Calculated properties

BaFeN₃ [C2/m] by HSE06 hybrid DFT => magnetic moment per atom 0.2 μ_B/atom
(110) MoMnIrSi surface [F4̄3m], film thickness 8.4 Å by vdW-DF (remark: doubtful) => magnetic moment per atom 0.6 μ_B/atom
YHo₂Cs₃Se₆ [C2/m] by HSE06 hybrid DFT (remark: not the ground state) => magnetic moment per atom 0.7 μ_B/atom
(101̄0) CePd₂In surface [P6₃/mmc], film thickness 4.0 Å by DFT (PBEsol) => magnetic moment per atom 0.3 μ_B/atom
CoNi [Pnma] by r2SCAN+rVV10 => magnetic moment per atom 1.3 μ_B/atom; vs lab value: Co0.5Ni0.5 (alloy, fcc, Fm-3m): saturation moment per atom = 1.173 μB (298 K)
Pu₂O₃ (diplutonium trioxide) [P3̄m1], (101̄1) facet, film thickness 8.5 Å by r2SCAN meta-GGA => magnetic moment per atom 2.0 μ_B/atom
NaLiMgCoF6 [R3] by CAM-B3LYP => magnetic moment per atom 0.3 μ_B/atom
MoNi₂, thin (001)-oriented layer, around 11 angstroms thick, outermost nickel swapped out for cobalt by DFT (PBEsol) => magnetic moment per atom 0.3 μ_B/atom
VGaO₃ [Cmcm] by HSE06 hybrid DFT (remark: not the ground state) => magnetic moment per atom 0.4 μ_B/atom
(110) TiVAl₂ surface [P4/mmm], film thickness 5.8 Å by DFT-LDA => magnetic moment per atom 0.1 μ_B/atom
Ni₂Fe₂Co₂Pd [Pm] by DFT (PBEsol) => magnetic moment per atom 1.5 μ_B/atom
hexagonal cesium trichlorovanadate(II), (112̄0) facet, film thickness 10.8 Å by HSEsol (remark: not the ground state) => magnetic moment per atom 0.6 μ_B/atom
(110) Fe₂Co surface [I4/mmm], film thickness 9.9 Å by r2SCAN+rVV10 => magnetic moment per atom 2.5 μ_B/atom
Ti4TaCo5 [P4/mmm] by r2SCAN meta-GGA => magnetic moment per atom 0.6 μ_B/atom
Ba₂La₂CoTe₂O₁₂ [R3̄] by DFT (PBEsol) => magnetic moment per atom 0.2 μ_B/atom; vs lab value: saturation moment per atom = 0.1105 μB (powder, in a saturating field, 1.3 K, pulsed-field magnetisation)
Fe₃As [P6₃/mmc] by r2SCAN meta-GGA => magnetic moment per atom 2.0 μ_B/atom
(100) BaMn₂C₂ surface [I4/mmm], film thickness 8.9 Å by DFT (PBEsol) => magnetic moment per atom 0.4 μ_B/atom
(001) Ruddlesden–Popper dipotassium nickel tetrafluoride surface, film thickness 13.0 Å by r2SCAN meta-GGA (remark: not the ground state) => magnetic moment per atom 0.3 μ_B/atom
CrZn₈ [I4/mmm] by MGGAC => magnetic moment per atom 0.4 μ_B/atom
VSn₃S₃Se₅ [Pm] by HSEsol => magnetic moment per atom 0.1 μ_B/atom
Co₂Ni₇, thin (112̄0)-oriented layer, ~8 Å thick ({211} of the parent cubic lattice) by optB88-vdW => magnetic moment per atom 0.9 μ_B/atom
Mn₂Ge [Fmmm] by HISS => magnetic moment per atom 2.8 μ_B/atom
CrNi₅ [P6̄2m] by HSE06 hybrid DFT => magnetic moment per atom 1.1 μ_B/atom
NaPrO2 [I41/amd] by DFT (PBEsol) => magnetic moment per atom 0.5 μ_B/atom